We ran PET-OMat-S (machine-learned potential) on BiFeTa2O8 (space group #8) (-1% axial strain in the [010] direction) and found that its volume is 13 Å³ per atom.
When LiCNS (space group #186) is calculated with GW (G₀W₀@PBE), the calculated smallest direct gap is 7.143 eV.
We ran PET-OMat-S (machine-learned potential) on Zr5CN4 (space group #166) and found that its ΔEf is -1.7 eV/atom.
When Rb4KNaAu2O2 (space group #123) (-3% biaxial strain parallel to (001)) is calculated with PW91, the calculated smallest direct gap is 0.325 eV.
We ran r2SCAN+D3(BJ) on GeSiN2O (space group #1) (P1 site ordering, fraction of unlike pairs = 64%) (remark: doubtful: it includes the strain energy of another functional's geometry) and found that its ΔEf is -1.3 eV/atom.
When TiNb2CN2 (space group #107) (+0.8% axial strain in the [001] direction) is calculated with PET-OMat-S (machine-learned potential), the strain energy is 0.982 meV atom⁻¹ and the uniaxial stress σ (positive in tension) is 3.604 GPa.
We ran HSE06 on CaLa4CdSe8 (space group #82) and found that its calculated smallest direct gap is 2.163 eV.
We ran PBE+D3(BJ) on CdGeI4 (space group #6) (-2.25% axial strain in the [010] direction) and found that its calculated Eg is 1.7 eV.
We ran PBE on AlCu (space group P-6m2) and found that its density of states N(E) averaged over approximately EF ± 0.2 eV is 0.243 states/eV per atom and its ⟨vF⟩ is 8.710 10⁵ m/s.
When Ti (space group Fm-3m) is calculated with PET-OMat-S (machine-learned potential), the longitudinal sound velocity vl (polycrystalline) is 5.335 km/s, the transverse elastic wave velocity in the polycrystal is 2.727 km/s and the elastic Debye temperature θD is 352.2 K. In the lab, Ti (P63/mmc) shows a longitudinal speed of sound of 6100 m/s (298 K), a transverse speed of sound of 3.12 km/s and a Debye temperature of 420 K (compiled low-temperature limit).
When CsSn4As3 (space group #123) is calculated with PBEsol (remark: doubtful), the density of states N(E) averaged over approximately EF ± 0.2 eV is 0.242 states/eV per atom.
We ran PET-MAD-S 1.6 (machine-learned potential) on CsNaF2 (space group P4/mmm) and found that its C44 is 8.49 GPa.
When Cd2ZnTe3 (space group #119) (-3% (001) biaxial strain, out-of-plane dimension fixed) is calculated with PBE+rVV10L, the calculated Eg is 0.8 eV.
When MnFeCo3Pd3 (space group #99) is calculated with PBEsol, the volume is 12 Å³ per atom.
We ran LDA on TiV4Si3 (space group #140) (-2.4% biaxial strain parallel to (001)) and found that its strain energy is 21.78 meV atom⁻¹ and its average in-plane normal stress (+ tensile, − compressive) is -11.36 GPa.
When Ba2PbSnF8 (space group P4mm) is calculated with PET-MAD-S 1.6+D3(BJ) (machine-learned potential), the lowest zone-center optical phonon frequency (negative if imaginary) is 40.41 cm^-1.